DFT results

| Compound | Symmetry | System | lab value | Theory | Remark | Result |
|---|---|---|---|---|---|---|
| trigonal NbLiO3 | - | neutral V_Li, supercell size: 40 atoms, reference: pure elements | - | GGA-PBEsol | - | formation energy 5.2 eV |
| γ′-Ni3Ti | - | - | Ni3Ti (P63/mmc): formation enthalpy = -175 kJ/mol, or -0.454 eV/atom (solution calorimetry in liquid Al) | DFT-LDA | doubtful: it includes the strain energy of another functional's geometry | formation energy -0.5 eV per atom |
| SiGe5N8 | Cc | neutral Ge vacancy (site 3 of 5), 28-atom cell | - | r²SCAN | - | net spin moment of the cell 4 μB; largest spin moment on one atom 0.671 μB |
| SnZnSb2 | - | slab model of the (001) surface, ~14 Å thick, outermost Sb replaced by P | - | GGA-PBEsol | - | work function 5.2 eV |
| ZrCrRu2 | P4/mmm | (110) surface, 8.9 Å film | - | RPBE | - | magnetic moment 0.5 μB per atom |
| Hf3S5Se | Cm | - | - | PBE+D3(BJ) | - | volume 22 Å³ per atom |
| InSc6N7 | Immm | - | - | revPBE | - | computed widest gap near the Fermi level 0.416 eV; computed gap between filled and empty levels 0.416 eV |
| MoCrN2 | Pmm2 | - | - | GGA-PBEsol | - | density of states within about 0.4 eV of the Fermi level 0.631 states/eV per atom |
| ScMg3 | Pm-3m | (111) surface plane, 7.8 Å thick film | - | GGA-PBEsol | - | surface energy 1.0 J/m² |
| LaSiGeTaO8 | I-4m2 | - | - | r²SCAN | - | volume 12 Å³ per atom |
| Nb2Ca3Sr3O8 | Fmmm | - | - | GGA-PBEsol | - | mean distance from Sr to its 6 nearest neighbours 2.408 Å |
| NbTa2TiC4 | Cmmm | - | - | MACE-MPA-0 (machine-learned potential) | - | bulk modulus 337 GPa |
| antifluorite Be2B | - | (111) surface plane, 10.6 Å thick film | - | GGA-PBE | - | density of states within about 0.2 eV of the Fermi level 0.317 states/eV per atom |
| Ge7Si | R3m | neutral Ge vacancy (site 3 of 7), 32-atom cell, Ge-rich | - | optB88-vdW | doubtful: it includes the strain energy of another functional's geometry | formation energy 1.6 eV |
| SnSi3S4Se4 | P1 | - | - | GGA-PBEsol | doubtful | hole mass (harmonic mean over directions) 0.717 m_e |
| GaInP2 | Cm | - | - | PET-OMAD-S (machine-learned potential) | - | volume 23 Å³ per atom |
| PdIrSi2 | Pmn21 | (100) surface plane, 7.0 Å thick film | - | GGA-PBE | - | surface energy 1.8 J/m² |
| YB6 | Pm-3m | (111) surface plane, 9.3 Å thick film | - | GGA-PBEsol | doubtful: it includes the strain energy of another functional's geometry | surface energy 1.6 J/m² |
| GaSBr | Pmmn | atomically thin sheet, 1L | - | PBE+D3(BJ)+SOC | - | ionization energy 6.4 eV |
| Bi2ScSbS3Te3 | Cm | - | - | PBE+D3(BJ) | - | volume 28 Å³ per atom |
| Sn2SeO3 | R-3m | P_Se, 1 out of 4 | - | GGA-PBEsol | - | net spin moment of the cell 0.997 μB; largest spin moment on one atom 0.290 μB |
| BiSbTe3 | P1 | neutral V_Te (site 9 of 9), supercell size: 30 atoms, reference: pure elements | - | DFT-LDA | doubtful: it includes the strain energy of another functional's geometry | formation energy 1.6 eV |
| Au2O3 | Fdd2 | (010) surface, 6.5 Å film | - | GGA-PBE | - | ionization energy 6.6 eV |
| Si2SnGe | P4/mmm | - | - | r²SCAN | - | bulk modulus 79 GPa |